Computed values

Ge₂TeSe (space group #11) was studied in r2SCAN+rVV10, where its formation energy per atom equals -0.14 eV/atom.
rock-salt tin(II) telluride (space group #225) was studied in DFT (r2SCAN), where its volume equals 32.4 Å^3/atom. Experimentally, it has a volume of 31.45 Å³/atom (diffraction).
Within DFT (r2SCAN), BaCN2 (space group I4/mcm) is found to have a static dielectric constant κ of 11.8.
Within DFT (r2SCAN), LuYAg₂ (space group #225) is found to have a logarithmic moment ω_log of the Eliashberg spectral function at the r2SCAN level of 8.9 meV and a λ × mean-squared phonon energy of 40 meV².